Calculated properties

monoclinic IrBiSb in No. 14 / r²SCAN / calculated density 12.19 g/cm3 / decomposition energy (negative if stable) -17 meV atom⁻¹ / cohesive energy 4.25 eV atom⁻¹
brannerite-type ZnV2O6 in C2/m / r²SCAN / energy of the self-trapped electron level below the conduction band edge 1.19 eV / self-trapping energy EST for electrons 0.42 eV
monoclinic HfTi12Sn3O32 in No. 5 / r²SCANh / calculated energy band gap 3.8 eV
trigonal MgV2Ru3 in No. 164 / r²SCAN+rVV10 / bulk modulus B 235 GPa
cubic ZrSe2 in No. 227 / r²SCAN / calculated Eg (direct) 0.34 eV; vs experiment: ZrSe2 (P-3m1): smallest direct gap 1.61 eV
Pd2Ag in I4/mmm / r²SCAN / formation enthalpy 0.0 eV atom⁻¹
monoclinic ZnHf6N3 in No. 11 / r²SCAN+rVV10 / total magnetic moment per atom 0.0 μ_B/atom
cubic WS7F48 in No. 229 / r²SCAN+rVV10 / volume 14 Å3/atom